Simulation summary

| crystal | space group | system | observed | method | remark | result |
|---|---|---|---|---|---|---|
| ordered Zn0.5Hg0.5S0.25Se0.75 | P3m1 | - | - | LDA+SOC | without LO-TO splitting | highest-frequency Γ mode without LO–TO splitting 315 cm^-1 |
| IrClBr3 | Cc | - | - | HSE06+D3(BJ) | doubtful | computed band gap 0.51 eV |
| anatase-type TaNO | - | ε_biax = -4.5% in the (001) plane, all other strains zero | unstrained TaNO (P21/c): highest zone-centre phonon = 835 cm⁻¹ (powder, Raman at ambient conditions) | r²SCAN | without LO-TO splitting | highest-frequency Γ mode without LO–TO splitting 880 cm^-1 |
| WV2 | I4_1/amd | - | - | r²SCAN | - | V/N 14.1 Å^3/atom |